Computed values

| formula | symmetry | case | lab value | functional | remark | result |
|---|---|---|---|---|---|---|
| As1 Cd1 | P6$_{3}$/mmc | - | - | DFT-PBE | - | density of states within about 0.2 eV of the Fermi level 0.584 states/eV per atom; mean Fermi velocity 6.604 10⁵ m/s; energy relative to the Pbca structure 234.7 meV/atom |
| Ge2Bi2Te5 | Cm | - | Ge2Bi2Te5 (P-3m1): formation enthalpy = -210 kJ/mol (powder, 298 K, EMF of concentration cells) | DFT-PBEsol | - | energy of formation -0.10 eV/atom |
| GaTiTaO6 | P42nm | - | - | r²SCAN0 | - | calculated smallest direct gap 4.525 eV |
| I3 P1 Sc2 | P4/mmm | - | - | BLYP | - | volume 32.0 Å³/atom |
| ordered Ta$_{0.5}$Nb$_{0.5}$C | P4/mmm | - | - | WC | - | energy of formation -0.70 eV/atom |
| Mn2 O5 Sr2 | Pbam | ferromagnetic (100) planes stacked antiferromagnetically | - | LDA+U | doubtful: it includes the strain energy of another functional's geometry | energy relative to the ferromagnetic start 12.16 meV per Mn atom |
| Al3 Ga2 In3 P8 | Cm | -1.5% (001) biaxial strain | - | DFT-PBEsol | doubtful | mean electron mass 0.36 m_e |
| zinc blende GaSb | F$\bar{4}$3m | +1% (001) biaxial strain | - | SevenNet-0 (machine-learned potential) | - | volume 30.3 Å³/atom |
| IrCo5 | C2/m | - | - | LDA (VWN) | - | density of states within about 0.2 eV of the Fermi level 1.479 states/eV per atom; spin polarisation near the Fermi level -24.19 %; largest spin moment on one atom 1.715 μB |
| Hf1 N3 Ti1 Zr1 | P$\bar{3}$m1 | P$\bar{3}$m1 atomic arrangement with 33% mixed pairs | - | DFT-PBEsol | - | energy of formation -1.94 eV/atom |
| Ag1 Au1 Br2 | R3m | - | - | DFT-PBEsol | - | volume 28.8 Å³/atom |
| Ta2V3C5 | P-6m2 | - | - | DFT-PBEsol | - | density of states within about 0.2 eV of the Fermi level 0.959 states/eV per atom |
| ordered Si$_{0.25}$Ge$_{0.75}$C | P$\bar{4}$3m | under uniaxial strain of -1% in the [001] direction | - | DFT-PBEsol | - | static permittivity 10.9 |
| CdMgW2O8 | P2 | - | - | SevenNet-0 (machine-learned potential) | - | lowest optical phonon at the zone centre (negative if imaginary) 83.23 cm⁻¹ |
| Ge1 I3 Rb1 | P2$_{1}$/m | - | - | HSE06@PBE | - | calculated smallest direct gap 3.266 eV |
| C1 O4 Si1 | Cmmm | - | - | WC | - | hole mass (harmonic mean over directions) 1.478 m_e |
| Hf4 Ta3 | Imm2 | - | - | DFT (LDA) | - | volume 19.2 Å³/atom |
| La2 Mg1 O4 | I4/mmm | biaxially strained by +1.6% in the (001) plane, cell otherwise fixed | - | LAK | doubtful | hole mass (harmonic mean over directions) 2.032 m_e |
| Mo1 N1 | P6$_{3}$/mmc | - | Mo1 N1 (P63mc): volume = 10.01 Å³/atom (diffraction) | PET-OMAD-S (machine-learned potential) | - | volume 9.8 Å³/atom |
| ordered Zr$_{0.25}$Ti$_{0.75}$S$_{2}$ | C222 | -1% (001) biaxial strain | - | MACE-MPA-0 (machine-learned potential) | - | energy relative to the unstrained cell 0.858 meV/atom; mean in-plane stress, positive in tension -0.661 GPa |
| Fe1 Rb1 Te2 | C2/c | -0.75% (100) biaxial strain | - | PET-OMat-S (machine-learned potential) | - | volume 35.6 Å³/atom |
| SrFeO2 | P4/mmm | +2.4% biaxial strain in the (001) plane, other dimensions held | - | DFT-PBEsol | - | mean distance to the nearest neighbour 2.129 Å; shortest distance from O to its first shell of neighbours 1.965 Å; longest distance from O to its first shell of neighbours 1.965 Å |
| Fe2 Pd1 Ru1 | P4/mmm | same cell size and shape as Fe$_{2}$CoPd | - | DFT (LDA) | - | density of states within about 0.2 eV of the Fermi level 1.244 states/eV per atom; mean Fermi velocity 2.664 10⁵ m/s; spin polarisation near the Fermi level -17.30 %; largest spin moment on one atom 2.300 μB |
| ordered AlP$_{0.25}$As$_{0.75}$ | I$\bar{4}$2m | - | - | PBE+D3(BJ) | - | lowest optical phonon at the zone centre (negative if imaginary) 101.5 cm⁻¹ |
| C1 Ge1 Sn1 Ti1 | Pmm2 | -1% (001) biaxial strain | - | DFT-PBE | - | density of states within about 0.2 eV of the Fermi level 0.594 states/eV per atom; energy relative to the unstrained cell 1.094 meV/atom; mean in-plane stress, positive in tension -0.929 GPa |
| Ag1 Al4 Co2 Ni1 | Pmmm | -1.5% strain along [100], no Poisson relaxation | - | DFT-PBE | - | net moment 0.13 μB/atom |
| fluorite CaF$_{2}$ | - | - | band gap = 11.8 eV | PW91 | - | calculated band gap 7.45 eV |
| ordered Ga$_{0.25}$Al$_{0.75}$ | C2/m | -1.5% (001) biaxial strain | - | PET-OMAD-S (machine-learned potential) | - | energy relative to the unstrained cell 2.220 meV/atom; mean in-plane stress, positive in tension -1.506 GPa |
| Hf1 Ni2 O6 Ti1 | R3 | - | - | PBEsol+U | - | calculated band gap 3.32 eV |
| O2 Pr1 | Fm$\bar{3}$m | - | volume = 13.08 Å³/atom (diffraction) | DFT-PBE | - | volume 15.6 Å³/atom |
| Ba2 Cu1 O6 Te1 | I4/mmm | - | - | DFT (LDA) | - | net moment 0.08 μB/atom |
| Bi2 Ga1 Y1 | P3m1 | - | - | MACE-MPA-0 (machine-learned potential) | - | volume 38.3 Å³/atom |